First-principles data

Measurements on HfO2 (monoclinic, P21/c) find a cohesive energy of 7.6959 eV per atom (0 K). Measurements on HfO2 (phase not stated) find a density of 10.2 g/cm³. According to r2SCAN, HfO₂ (hafnium oxide) (C2/m) has a density of 8.04 g/cm³, an energy above competing phases of 82 meV/atom and a cohesive energy of 7.73 eV/atom. Experimentally, K2AgNbS4 (Fddd) has a volume of 27.62 Å³/atom (diffraction). According to r2SCAN+rVV10, K₂AgNbS₄ (potassium silver niobium sulfide) (Fddd) has a volume of 27 Å³ per atom. According to HSE06, HfZrO₄ (hafnium zirconium oxide) (P4̄m2) has a computed least direct gap of 6.03 eV. At the derived from a search for surface states (r2SCAN) level, GaAlP₂ (gallium aluminum phosphide) (Pna2₁) (remark: may differ on a face or cut of like energy) shows a share of the crystal's semilocal gap that the face keeps of 94 %. According to G0W0 from r2SCAN, K2Sn2O3 (I213) (start: r²SCAN) has a least direct gap by G0W0 from r2SCAN of 2.65 eV and an excess of the least direct gap over the band gap by G0W0 from r2SCAN of 0.05 eV. At the r2SCAN level, a (101̄)-oriented surface of Sr₂Cu₂ZrSe₅ (strontium copper zirconium selenide) (C2/m) shows an ionization potential of 4.8 eV. According to r2SCAN, a (310)-oriented surface of Na-Li compound Na₁₄Li (I4/m) has a work function of 2.7 eV. According to r2SCAN, a (112̄0)-oriented surface of Au-Zn compound Au₅Zn (R32) has a surface energy of 0.8 J/m².